With HISS, we obtain for Pb2CdSnTe4 (space group R3m) (+2% uniaxial strain along [0001], other dimensions held) a calculated energy band gap of 0.78 eV.

Calculations on Cs2SrF4 (space group I4/mmm) (+0.5% biaxial strain in the (001) plane) with PET-OMAD-S+D3(BJ) (machine-learned potential) yield a volume of 22.8 Å3/atom.

With PBEsol+D3(BJ), we obtain for strontium disilicide (SrSi2) (space group R-3m) (remark: doubtful: it includes the strain energy of another functional's geometry) a total energy with respect to the I41/amd structure of 51.92 meV atom⁻¹.

With PET-OMat-S (machine-learned potential), we obtain for Rb2TlI3 (space group Immm) (biaxially strained by -1.5% in the (001) plane) a volume of 49.2 Å3/atom.

With OFR2, we obtain for BaPt2As (space group I-42d) (uniaxial [110] strain of -1%) (remark: doubtful) a D(E) averaged from about 0.2 eV below to about 0.2 eV above EF of 0.294 states/eV per atom.

With DFT (LDA), we obtain for kawazulite (Bi2Te2Se) (uniaxially strained by +3% along [1-100], zero transverse strain) a frequency of the lowest Γ-point optical mode (negative values denote imaginary frequencies) of 38.77 cm⁻¹.

Calculations on SrYInSnO6 (space group R3) with SOGGA yield an effective mass of electrons of 0.32 m0.

With DFT-PBEsol, we obtain for Ba2GaSbO6 (space group Fm-3m) (remark: doubtful) a mh* (harmonic average over directions) of 0.969 m0.

With DFT (LDA), we obtain for L12-ordered CoPt3 (+3% biaxial (001) strain at constant perpendicular cell length) a D(E) averaged from about 0.2 eV below to about 0.2 eV above EF of 1.606 states/eV per atom, a mean Fermi speed of 2.731 10⁵ m/s, a near-EF spin polarization of -46.00 % and a highest spin moment of any atom of 2.092 μ_B. Experiment gives unstrained CoPt3 (Pm-3m) an ordered moment of 1.64 μB (for Co, polarized neutron diffraction).

Calculations on Ga3AlAs2P2 (space group Pmm2) with SCAN+rVV10 yield a calculated minimum direct band gap of 1.597 eV.

With optB88-vdW, we obtain for Cu2HfBr6 (space group R-3) (remark: doubtful) a mh* (harmonic average over directions) of 1.204 m0.

With DFT (r2SCAN), we obtain for Sc2TeS (space group P63/mmc) (remark: doubtful) a phonon-limited in-plane resistivity ρab at 300 K of 30.63 μΩ cm, a phonon-limited electrical resistivity ρc at 300 K of 71.81 μΩ cm, a λep of 0.113 and an electron mean free path λ (300 K) of 12.93 nm.

With PET-OMAD-S (machine-learned potential), we obtain for YAuZnIn (space group F-43m) a frequency of the lowest Γ-point optical mode (negative values denote imaginary frequencies) of 92.67 cm⁻¹.

Calculations on SnPtS2Se2 (space group C2/m) (uniaxial [001] strain of -1.6%) with rVV10 yield a volume of 23.7 Å3/atom.

With DFT-PBEsol, we obtain for LiKMoO4 (space group I-4) a Hill shear modulus of 5.00 GPa, an E_Hill of 14.08 GPa, an elastic stiffness constant C11 of 35.18 GPa, an elastic stiffness constant C12 of 21.06 GPa and an elastic stiffness constant C13 of 21.40 GPa.

With DFT-PBEsol, we obtain for wurtzite BeSe (space group P63mc) (+1.5% shear strain between [1-100] and [11-20]) (remark: without LO-TO splitting) a highest-frequency Γ mode without LO–TO splitting of 564 cm⁻¹. Experiment gives BeSe (F-43m) a highest zone-centre phonon of 501 cm⁻¹ (film, Raman scattering).